First-principles data

1T-VS2 in P-3m1 was studied in LDA, where its D(E) averaged from about 0.4 eV below to about 0.4 eV above EF equals 0.671 states/eV per atom, its spin polarisation of the electronic states near the Fermi level equals 4.86 % and its maximum local spin moment equals 0.422 Bohr magnetons. Within HSE06, a (100)-oriented film of RhHfSi (~13 Å thick, outermost Hf replaced by Zr) is found to have a D(E) averaged from about 0.2 eV below to about 0.2 eV above EF of 0.361 states/eV per atom. Within mBEEF, a neutral phosphorus vacancy (site 1 of 4) in AlInPSb in Cm (32-site supercell, all Δμ = 0 relative to the elemental phases) (remark: doubtful: it includes the strain energy of another functional's geometry) is found to have an energy of formation of 2.5 eV. Experiment gives bulk GeO2 (rutile, P42/mnm) a band gap of 4.6 eV (single crystal, spectroscopic ellipsometry). a (100)-oriented cristobalite-type GeO2 surface in P41212 (film thickness 10.0 Å) was studied in HSE06, where its calculated smallest direct gap equals 5.287 eV. Within r²SCAN, gold on the palladium site in In4CuPd in I422 (12.5% Au-doped) is found to have an a of 6.672 Å, a unit cell dimension c of 5.393 Å, an avg. dopant–NN distance (10 neighbors) of 2.863 Å and a ΔV/V (per-atom volumes) of 0.565 %. a (110)-oriented AuPtScMg surface in F-43m (film thickness 11.5 Å) was studied in r²SCAN, where its ⟨dNN⟩ equals 2.758 Å, its film thickness measured between the outermost atomic centers equals 9.407 Å and its shortest interatomic distance equals 2.653 Å. A neutral lanthanum vacancy in RhLaSi3 in I4mm (25-site supercell, all Δμ = 0 relative to the elemental phases) was studied in r²SCAN, where its energy of formation equals 4.7 eV. InCa3Na3P4 in P63mc was studied in HISS+SOC, where its calculated largest gap near EF equals 1.905 eV and its calculated ε(lowest unoccupied) − ε(highest occupied) equals 1.905 eV. CrRu3Al2 in Cmmm was studied in WC (remark: doubtful: it includes the strain energy of another functional's geometry), where its formation enthalpy equals -0.5 eV/atom. a (110)-oriented La2MgCa surface in P4mm (film thickness 5.2 Å) was studied in BEEF-vdW, where its D(E) averaged from about 0.2 eV below to about 0.2 eV above EF equals 1.558 states/eV per atom. a (10-10)-oriented AgScTe2 surface in P-3m1 (film thickness 10.8 Å) was studied in r²SCAN, where its γ_surf equals 0.5 J/m^2. Within rev-vdW-DF2, a (101)-oriented Ag8Y surface in I4/mmm (film thickness 7.6 Å) (remark: doubtful: it includes the strain energy of another functional's geometry) is found to have a γ_surf of 1.1 J/m^2.